First-principles data

Formula, Space group, System, Functional, Ionization potential [eV], expt.
rutile titanium dioxide(100) surface, No. 136, film thickness 13.9 Å, PBE, 7.58, "TiO2 (P42/mnm): ionisation energy 7.36 eV (single crystal, (001) face, photoelectron spectroscopy)"